{"formula": "PbSiGe2", "sg": "P-4m2, no. 115", "case": "-0.5% biaxial strain in the (001) plane", "xc": "r²SCAN", "volume [Å³ per atom]": 25.8}
{"formula": "Hf3Ti2WN6", "sg": "Pm", "xc": "PET-OMat-S (machine-learned potential)", "volume [Å³ per atom]": 10.8}
{"formula": "MgZnSiO4", "sg": "Imma", "case": "-1.2% uniaxial strain along [001]", "xc": "rigid-ion Morse (force field)", "volume [Å³ per atom]": 9.5}
{"formula": "FeCoSi4", "sg": "R-3m", "xc": "PET-OMat-S (machine-learned potential)", "volume [Å³ per atom]": 13.0}
{"formula": "Li4PCl", "sg": "R-3m, no. 166", "case": "-3% biaxial strain in the (0001) plane", "xc": "vdW-DF-cx", "volume [Å³ per atom]": 17.7}
{"formula": "NaAu3Se2", "sg": "P-3m1", "xc": "r²SCAN", "volume [Å³ per atom]": 27.1}
{"formula": "BaSi6N8", "sg": "Imm2, no. 44", "xc": "PBEsol", "volume [Å³ per atom]": 12.0}
{"formula": "Ge3Zr2TiO9", "sg": "Amm2, no. 38", "xc": "SevenNet-0 (machine-learned potential)", "volume [Å³ per atom]": 13.9}
{"formula": "hcp titanium", "xc": "PET-OMat-S (machine-learned potential)", "volume [Å³ per atom]": 17.3, "observed": "volume = 17.66 Å³/atom (diffraction)"}
{"formula": "TiVO4", "sg": "Pc", "xc": "PBE", "volume [Å³ per atom]": 10.4}
{"formula": "TiSiO4", "sg": "Ima2", "case": "at 3 GPa", "xc": "MACE-MPA-0+D3(BJ) (machine-learned potential)", "volume [Å³ per atom]": 16.8}
{"formula": "tantalum mononitride", "sg": "P6_3/mmc, no. 194", "xc": "PBE+rVV10L", "volume [Å³ per atom]": 10.7, "observed": "volume = 9.89 Å³/atom (diffraction)"}